{"compound": "Zr₃O", "space_group": "P3̄1c, #163", "method": "DFT (r2SCAN)", "cell volume per atom [A^3/atom]": 18.0, "measured": "Zr3O (R-3c): volume = 17.83 Å³/atom (diffraction)"}
{"compound": "TaCo2Al", "space_group": "Fm-3m", "system": "+1% biaxial strain in the (110) plane", "method": "EAM (force field)", "cell volume per atom [A^3/atom]": 13.8}
{"compound": "InAlNSb", "space_group": "P2₁/m, #11", "method": "PET-OMat-S (machine-learned potential)", "cell volume per atom [A^3/atom]": 20.2}
{"compound": "V₂Co₃Cu", "space_group": "Amm2, #38", "method": "PET-OMat-S (machine-learned potential)", "cell volume per atom [A^3/atom]": 11.7}
{"compound": "ZrTeSe4", "space_group": "C2/m", "system": "+3% biaxial strain in the (100) plane", "method": "DFT (LDA)", "cell volume per atom [A^3/atom]": 26.4}
{"compound": "Cs₂RbFe₂F₇", "space_group": "I4/mmm, #139", "method": "PBE+U", "cell volume per atom [A^3/atom]": 18.2}
{"compound": "SrAl2HfO6", "space_group": "P-6m2", "method": "PET-OMat-S (machine-learned potential)", "cell volume per atom [A^3/atom]": 13.6}
{"compound": "GeZrO₃", "space_group": "R3m, #160", "method": "DFT (LDA)", "cell volume per atom [A^3/atom]": 13.6}
{"compound": "VMnCoNi", "space_group": "Pmmm, #47", "method": "DFT-PBEsol", "remark": "doubtful", "cell volume per atom [A^3/atom]": 10.8}
{"compound": "C₂N₂Se", "space_group": "Cmce, #64", "system": "at p = 8 GPa", "method": "r2SCAN+D3(BJ)", "cell volume per atom [A^3/atom]": 15.0, "measured": "C2N2Se (Pbca) at ambient pressure: volume = 20.38 Å³/atom (diffraction)"}
{"compound": "TaWMo₄CoIr", "space_group": "Pmm2, #25", "method": "DFT (r2SCAN)", "cell volume per atom [A^3/atom]": 15.3}
{"compound": "Mg₄RhPd₂Ag", "space_group": "R3̄m, #166", "system": "+2% (0001) biaxial strain", "method": "DFT-PBEsol", "cell volume per atom [A^3/atom]": 16.2}